1. Pb₂SnS₃ (010) (space group P2₁/m), 8.4 Å film: TPSS electron affinity χ 3.15 eV
2. Sb₂Te₃ (space group R3̄m), 2D sheet, 2 layers: r²SCAN+D3(BJ) electron affinity χ 4.16 eV
3. BiSbTe₃ (space group R3m), 2D sheet, 1 layer: r²SCAN+rVV10 (remark: doubtful) electron affinity χ 4.25 eV
4. TiO₂-B (001), 6.3 Å film: DFT-PBE electron affinity χ 4.37 eV [lab value: TiO2 (phase not stated): electron affinity 3.9 eV]
5. sphalerite ZnSe (110), 11.9 Å film: HSE06@PBE electron affinity χ 3.60 eV [lab value: electron affinity 4.12 eV ((110) face, photoemission ionisation energy minus band gap)]
6. In3PAs2 (space group P3m1), (11-20) surface, 6.5 Å film: PBE+D3(BJ) electron affinity χ 4.30 eV
7. 4H-SiC (101̄0), 8.0 Å film, hydrogen-capped: HSE06@PBE electron affinity χ 1.87 eV
8. PdPtBr₂Cl₂, 2D sheet: DFT-PBEsol (remark: doubtful) electron affinity χ 4.84 eV
9. AlCl₃ (space group C2/m), 2D sheet, 2 layers: PBE+D3(BJ) electron affinity χ 2.51 eV
10. CaV₂O₆ (110) (space group C2/m), 10.4 Å film: DFT-PBE electron affinity χ 4.76 eV
11. Li₃LaBi₂, (101̄0)-oriented slab, about 12 Å thick: DFT-PBEsol electron affinity χ 3.71 eV
12. HfSn₃Se₈ (space group P2/m), 2D sheet, 1 layer: PBE+D3(BJ) electron affinity χ 5.74 eV
13. MoSeTe (space group P6₃mc), 2D sheet, 2 layers: LDA+SOC (remark: doubtful) electron affinity χ 3.77 eV
14. In₆Te₃Se₂S (space group Cm), 2D sheet, 2 layers: PBE+D3(BJ) (remark: doubtful) electron affinity χ 4.27 eV
15. P₂Se₃ (space group P2₁/c), 2D sheet, 1 layer: PBE+D4 electron affinity χ 3.63 eV
16. Pb3SeTe2 (space group I4/mmm), (110) surface, 6.3 Å film: DFT-PBEsol electron affinity χ 3.48 eV
17. InI, (001)-oriented slab, about 12 Å thick, with Tl for the outermost In: HSEsol electron affinity χ 3.40 eV
18. CaZn₂P₂ (112̄0) (space group P3̄m1), 6.0 Å film: DFT-r2SCAN electron affinity χ 3.35 eV
19. PbCdTe₂ (space group R3m), 2D sheet, 1 layer: PBEsol+D3 (remark: doubtful) electron affinity χ 4.22 eV
20. In₂GaAsSb₂ (112̄0) (space group P3m1), 4.5 Å film: DFT-HSE06 electron affinity χ 3.56 eV
21. NaGaTe2 (space group I4/mcm), (101) surface, 15.5 Å film: DFT-PBEsol electron affinity χ 4.22 eV
22. AlGa3N4 (space group Cm), (010) surface, 7.9 Å film: DFT (LDA) electron affinity χ 3.99 eV
23. ordered InTe₀.₅S₀.₅, 2D sheet: DFT-PBE (remark: doubtful) electron affinity χ 4.16 eV
24. YScAlN₃ (112̄0) (space group P3m1), 6.4 Å film: DFT-PBE electron affinity χ 1.75 eV
25. Li₃Sb (112̄0) (space group P6₃/mmc), 6.8 Å film: DFT (LDA) electron affinity χ 3.53 eV [lab value: Li3Sb (hexagonal, P63/mmc): electron affinity 2.9 eV (n-type)]
26. Sc₂O₃ (0001) (space group P3̄m1), 16.6 Å film: DFT-HSE06 electron affinity χ 2.49 eV
27. ordered In₀.₅Ga₀.₅S (space group R3m), 2D sheet, 2 layers: PBE+D3(BJ) (remark: doubtful) electron affinity χ 4.85 eV
28. cubic LaH₃ (110), 7.8 Å film: DFT-PBE electron affinity χ 2.03 eV
29. 2H-SnS₂, 2D sheet, 4 layers: DFT (LDA) electron affinity χ 5.57 eV [lab value: SnS2 (P-3m1): electron affinity 4.16 eV (single crystal, 300 K, slight surface contamination, possible band bending, XPS and IPES)]
30. 2H-WTe₂, 2D sheet, 2 layers: optB88-vdW electron affinity χ 3.85 eV
31. Sb₂S₃ (space group Pnma), 2D sheet, 2 layers: HSE06@PBE (remark: doubtful: the step to a band edge, which was taken from another method's bands, may not hold here) electron affinity χ 3.93 eV
32. GaAlNP (112̄0) (space group P3m1), 3.5 Å film: DFT-PBEsol electron affinity χ 3.18 eV